Simulation summary

Within DFT (PBE), Sn$_3$Zn$_2$HgP$_6$ (P$\bar{4}$m2) (+2% biaxial (110) strain at constant perpendicular cell length) is found to have a mean NN distance of 2.514 Å, a distance from zinc to the closest atom in its first coordination shell of 2.441 Å and a largest Zn–ligand distance in the first coordination shell of 2.442 Å. Within PBE+D3(BJ), ordered GaTe$_{0.75}$Se$_{0.25}$ (P3m1) ([0001] axis strained uniaxially by +3%) (remark: doubtful) is found to have an average electron effective mass of 0.11 m_0. Within AM05, Te (P3221) (at 4 GPa) (remark: doubtful) is found to have an enthalpy relative to the Pm$\bar{3}$m phase of -15.14 meV atom⁻¹. As measured, unstrained AlSb (F-43m) has a smallest direct gap of 2.2 eV. Within GW (G0W0@PBE), AlSb (F-43m) (+1% uniaxial strain along [111], other dimensions held) is found to have a computed direct gap E$_g$,dir of 2.163 eV. TaTiSr$_2$O$_6$ (P4/mmm) ([110]–[001] shear strain: +0.75%) was studied in DFT (PBE), where its mean NN distance equals 2.147 Å, its distance from tantalum to the closest atom in its first coordination shell equals 2.002 Å and its largest Ta–ligand distance in the first coordination shell equals 2.005 Å. BaSrZr2O6 (Imm2) (-1% biaxial strain in the (010) plane) was studied in rigid-ion Morse (force field), where its average volume per atom equals 14 Å³/atom. Experimentally, Cu2CdGeS4 (Pmn21) has a band gap of 2.04 eV (powder, external quantum efficiency edge). wurtzite-stannite copper cadmium germanium sulfide (Pmn2$_1$) was studied in PBE0, where its computed direct gap E$_g$,dir equals 2.449 eV. In experiments on Fe3Ge (P63/mmc), the volume is 12.21 Å³/atom (diffraction). D019 Fe$_3$Ge was studied in MACE-MPA-0 (machine-learned potential), where its average volume per atom equals 12 Å³/atom. AlIn$_4$AsSb$_4$ (R3m) was studied in PET-OMAD-S (machine-learned potential), where its formation energy from the elements equals -0.1 eV/atom. When unstrained BN (F-43m) is measured, the volume is 5.91 Å³/atom (diffraction). Within DFT-LDA, BN (boron nitride) (P$\bar{6}$m2) (under biaxial strain of -1% in the (0001) plane) is found to have an average volume per atom of 9 Å³/atom. orthorhombic barium hydride was studied in PBE0@PBE, where its computed direct gap E$_g$,dir equals 5.175 eV. Within DFT (PBEsol), Ga$_2$In$_2$NAs$_3$ (Pm) (under biaxial strain of -0.5% in the (100) plane) is found to have an average volume per atom of 22 Å³/atom. Within DFT (PBE), Mg$_2$TiO$_4$ (magnesium orthotitanate) (Fd$\bar{3}$m) (using the Mg$_2$SiO$_4$ cell parameters) is found to have a computed direct gap E$_g$,dir of 4.863 eV. V$_2$RuHfS$_8$ (P2/m) was studied in DFT-LDA, where its formation energy from the elements equals -1.0 eV/atom. Sn$_2$GeTe$_3$ (P$\bar{3}$m1) ([1$\bar{1}$00]–[0001] shear strain: +1.2%) was studied in optB88-vdW, where its total energy per atom referenced to zero strain equals 0.624 meV atom⁻¹ and its shear stress component equals 0.515 GPa. Hg$_2$CdSe$_3$ (P3m1) was studied in DFT (PBE) (remark: doubtful), where its elastic tensor component C$_{13}$ equals 29.22 GPa and its elastic tensor component C$_{33}$ equals 70.90 GPa.